Calculated properties

crystal & space group & system & theory & result & observed \\
\hline
tetragonal HfNi$_{2}$Si$_{2}$ & I4/mmm & at 20 GPa & GGA-PBEsol & lowest zone-center optical phonon frequency (negative if imaginary) 170.3 cm^-1 & - \\
orthorhombic K$_{2}$ZrRuO$_{6}$ & Amm2 & - & r²SCAN & volume 15.4 Å³ per atom & - \\
InGa5N3As3 & P3m1 & - & PET-MAD-S 1.6 (machine-learned potential) & lowest zone-center optical phonon frequency (negative if imaginary) 35.50 cm^-1 & - \\
tetragonal Zr$_{2}$NiAl$_{8}$ & P4/mmm & - & optPBE-vdW & electronic DOS in a window of about ±0.4 eV centered on the Fermi energy 0.394 states/eV per atom & - \\
BaZnTe₂O₇ & Ama2, #40 & at 5 GPa & r²SCAN & a 5.523 angstrom; lattice parameter b 14.82 angstrom; unit cell dimension c 7.242 angstrom; ρ 6.386 g/cm3; average nearest-neighbor distance 1.977 angstrom; min. Ba–1NN distance 2.736 angstrom & BaZnTe2O7 (Ama2): a = 5.55, b = 15.316, c = 7.31 Å (296 K, diffraction, on the paper's own axes) \\
orthorhombic CsCa$_{2}$TaO$_{5}$ & Immm & - & HSE & formation energy from the elements -2.81 eV/atom & - \\
rhombohedral Te$_{2}$P$_{2}$S & R$\bar{3}$m & - & PET-OMat-S+D3(BJ) (machine-learned potential) & C$_{44}$ 40.46 GPa; VRH Poisson's ratio 0.184 & - \\
tetragonal GaSb$_{2}$O$_{4}$Br & P4/mmm & on the lattice of InSb2O4Br & TASK & computed band-gap energy 2.18 eV & - \\